Calculated properties

| formula | space group | system | functional | remark | result | experiment |
|---|---|---|---|---|---|---|
| TlGaSeTe | P3m1 | - | PET-OMAD-S+D3(BJ) (machine-learned potential) | - | single-crystal elastic constant C44 15.35 GPa | - |
| cubic boron nitride | Fm-3m, #225 | - | GW (G₀W₀@LDA) | - | computed direct band gap 6.798 eV | BN (hexagonal layered, P63/mmc): smallest direct gap = 6.36 eV (film, 300 K, photocurrent excitation spectroscopy) |
| CaGa2 | P63/mmc | - | optB88-vdW | - | volume per atom 21.6 Å³ per atom | - |
| Cu2AsBr | R3m | - | DFT-LDA | - | E_form -0.06 eV atom⁻¹ | - |
| tetragonal Pb3Zr | I4/mmm, #139 | - | GGA-PBE | doubtful | average band velocity magnitude at EF 4.800 10⁵ m/s | - |
| rhombohedral ordered Ba0.5Sr0.5O | R-3m, #166 | at the lattice parameters of BaHgO2 | PBE+D3(BJ) | - | computed energy gap 0.00 eV | - |
| NiSi2 | Fm-3m | -0.8% uniaxial strain along [001] | GFN1-xTB (tight binding) | - | volume per atom 15.0 Å³ per atom | unstrained NiSi2 (Fm-3m): volume = 13.17 Å³/atom (diffraction) |
| Bi2SSeTe | - | sheet | r²SCAN | doubtful | ionization energy 6.18 eV | - |
| orthorhombic Ti3Mo2N5 | Immm, #71 | - | PET-OMat-S (machine-learned potential) | without LO-TO splitting | maximum zone-center phonon frequency (no LO-TO splitting) 648 cm-1 | - |
| CuAlCr4S8 | F-43m | -2% biaxial strain in the (111) plane | PET-OMat-S (machine-learned potential) | - | strain-induced change in total energy 7.613 meV/atom; average in-plane stress (σxx + σyy)/2 (tensile > 0) -3.502 GPa | - |
| triclinic ordered BeZn0.5Cd1.5S3 | P1, #1 | - | SevenNet-0+D3(BJ) (machine-learned potential) | - | compression modulus 70 GPa | - |
| monoclinic ordered Hf0.5Ti0.5O2 | Pc, #7 | - | GGA-PBEsol | - | E_form -3.41 eV atom⁻¹ | HfTiO4 (orthorhombic alpha-PbO2 type, disordered, Pbcn): formation enthalpy = -2034 kJ/mol (powder, 298 K, oxide-melt solution calorimetry with tabulated oxide enthalpies) |
| monoclinic ZnMnS2 | Cm, #8 | biaxially strained by -2% in the (010) plane | GGA-PBEsol | - | magnetic moment 0.00 Bohr magnetons per atom | - |
| tetragonal Au5Pd3 | P4mm, #99 | - | PET-OMat-S (machine-learned potential) | - | single-crystal elastic constant C44 44.67 GPa | - |
| tetragonal VNb2CN2 | I4mm, #107 | - | SevenNet-l3i5 (machine-learned potential) | - | softest optical mode frequency at q = 0 (negative if unstable) 101.8 cm-1 | - |
| hexagonal silver(I) chloride | P63mc, #186 | - | GW (G₀W₀@LDA) | - | computed energy gap 2.94 eV | AgCl (Fm-3m): band gap = 3.0 eV |
| tetragonal tungsten(VI) oxide | P4/nmm, #129 | biaxially strained by -1.6% in the (001) plane | r²SCAN | - | volume per atom 13.8 Å³ per atom | unstrained WO3 (P4/nmm): volume = 13.83 Å³/atom (diffraction) |
| rhombohedral Al6GaAs7 | R3m, #160 | [0001], [1-100] shear strain component = +3.38% | PET-MAD-S 1.6 (machine-learned potential) | - | strain-induced change in total energy 2.862 meV/atom; tangential stress 1.205 GPa | - |
| trigonal GaInNAs | P3m1, #156 | +2.4% [0001] uniaxial strain | GGA-PBEsol | - | mean transverse normal strain -0.521 % | - |
| monoclinic Zr2HfO6 | C2, #5 | +2.4% [100] uniaxial strain | GGA-PBE | - | volume per atom 25.5 Å³ per atom | - |
| rhombohedral ordered ZnS0.2Se0.4Te0.4 | R3m, #160 | - | GGA-PBE | - | volume per atom 25.2 Å³ per atom | - |
| tetragonal ordered Si0.5Ge2.5N4 | I-4, #82 | - | GGA-PBE | - | computed energy gap 2.13 eV | - |
| rhombohedral MoSTe | R3m, #160 | biaxially strained by -2.4% in the (0001) plane | DFT-LDA | - | computed direct band gap 1.095 eV | - |
| orthorhombic barium peroxide | Pnma, #62 | - | GGA-PBE | doubtful: this method may have relaxed the cell to another structure than the given one | E − E(I4/mmm) 13.99 meV/atom | - |